| Crystal | Space group | experimental value | Functional | Result |
|---|---|---|---|---|
| Mo2N3Ta | P3m1 | - | DFT (r2SCAN) | calculated density 11.13 g/cm3; energy relative to the most stable decomposition products 48 meV atom⁻¹; cohesion energy 6.37 eV atom⁻¹; DOS(EF) 0.28 per eV per atom |
| FeCrTe5 | P21/c | - | r2SCAN+rVV10 | E_f -0.17 eV atom⁻¹ |
| chalcopyrite MgSiAs2 | I-42d | band gap = 1.83 eV | hybrid DFT (HSE06) | theoretical direct gap Eg^dir 1.81 eV |
| CaMn2Au4 | I4/mmm | - | DFT (r2SCAN) | bulk elastic modulus 99 GPa |
| BIrMn | Pm | - | DFT (r2SCAN) | atomic volume 11.5 Å3/atom |
| Ge2Mn7Sb16 | R-3 | - | DFT (r2SCAN) | atomic volume 25.2 Å3/atom |
| Bi4Te5 | P-3m1 | formation enthalpy = -149.2 kJ/mol, or -0.1718 eV/atom (powder, 298 K, EMF of concentration cells) | HSE06+D3 | E_f -0.24 eV atom⁻¹ |
| CaLa2Se6Zr | P2_1/c | - | DFT (r2SCAN) | atomic volume 27.6 Å3/atom |
| GeMnN3Zr | P-1 | - | DFT (r2SCAN) | largest atom-resolved magnetic moment 3.65 μ_B; μ_0M_s 0.00 T; energy of the lowest non-ferromagnetic order relative to the ferromagnetic state -281 meV per magnetic atom |
| O5SrV2 | P2_12_12_1 | - | r2SCAN+U | shear modulus 44 GPa; modulus of elasticity in tension 110 GPa |
| Cu2NiO3 | Cmmm | - | r2SCAN+U | largest atom-resolved magnetic moment 1.60 μ_B; μ_0M_s 0.00 T; energy of the lowest non-ferromagnetic order relative to the ferromagnetic state -98 meV per magnetic atom |
| Gd3Ni2Pb | P-3m1 | - | DFT (r2SCAN) | calculated density 9.20 g/cm3; energy relative to the most stable decomposition products 186 meV atom⁻¹; cohesion energy 4.34 eV atom⁻¹; DOS(EF) 0.44 per eV per atom |